{"formula": "Tb3W2B10", "sg": "P6/mmm, No. 191", "xc": "DFT-PBE", "volume [Å^3/atom]": 10.5}
{"formula": "Pr3Lu2Au4", "sg": "P63/mcm", "xc": "DFT-r2SCAN", "volume [Å^3/atom]": 25.8}
{"formula": "Tl2BeF4", "sg": "P-3m1, No. 164", "observed": "Tl2BeF4 (Pnma): volume 16.67 Å³/atom (150 K, diffraction)", "xc": "DFT-r2SCAN", "volume [Å^3/atom]": 17.1}
{"formula": "PbLa2NiO6", "sg": "P21/c, No. 14", "xc": "DFT-r2SCAN", "volume [Å^3/atom]": 13.6}
{"formula": "ZrPt2Zn", "sg": "Fm-3m, No. 225", "xc": "DFT-PBE", "volume [Å^3/atom]": 16.9}
{"formula": "Cs2RbAgF6", "sg": "Fm-3m, No. 225", "xc": "r²SCANh", "volume [Å^3/atom]": 20.6}
{"formula": "Fe3Rh4Sb", "sg": "P4/mmm, No. 123", "xc": "DFT-r2SCAN", "volume [Å^3/atom]": 14.5}
{"formula": "Rb2NaBF6", "sg": "Fm-3m, No. 225", "xc": "r²SCAN0", "volume [Å^3/atom]": 12.7}
{"formula": "YNiSb2", "sg": "P4/nmm, No. 129", "xc": "DFT-r2SCAN", "volume [Å^3/atom]": 22.3}
{"formula": "CrF3", "sg": "P63/mmc, No. 194", "xc": "DFT-PBE", "volume [Å^3/atom]": 15.7}
{"formula": "BaB2OF6", "sg": "C2/c, No. 15", "xc": "DFT-PBE", "volume [Å^3/atom]": 13.7}
{"formula": "LuZrH3", "sg": "R-3m", "xc": "DFT-r2SCAN", "volume [Å^3/atom]": 11.5}